Comparing methods with experiment: band gap

Na2BaSnS4 (I-42d). Calculations give 3.61 eV with GW (G0W0 from r2SCAN), 2.33 eV with r2SCAN meta-GGA and 2.88 eV with HSE06 hybrid DFT. Experiment gives 3.27 eV (tetragonal, single crystal).

ZrCuSiAs-type LaMnAsO. Calculations give 1.74 eV with HSE06 hybrid DFT, 1.53 eV with GW (G0W0 from r2SCAN) and 1.02 eV with r2SCAN meta-GGA. In the lab it is 1.1 eV (ZrCuSiAs type, approximate value), 1.07 eV (tetragonal, ceramic, DC resistivity) and 1.0 eV (approximate).

hcp Cd. Calculations give 0.00 eV with DFT (PBE), 0.00 eV with DFT (PBEsol) and 0.00 eV with DFT-LDA. Experiment gives 0 eV (a metal, no gap).

C40 CrSi2. Calculations give 0.57 eV with r2SCAN meta-GGA, 0.31 eV with DFT-LDA and 0.34 eV with DFT (PBEsol). Experiment gives 0.35 eV (C40, single crystal) and 0.34 eV (300 K, bulk sample).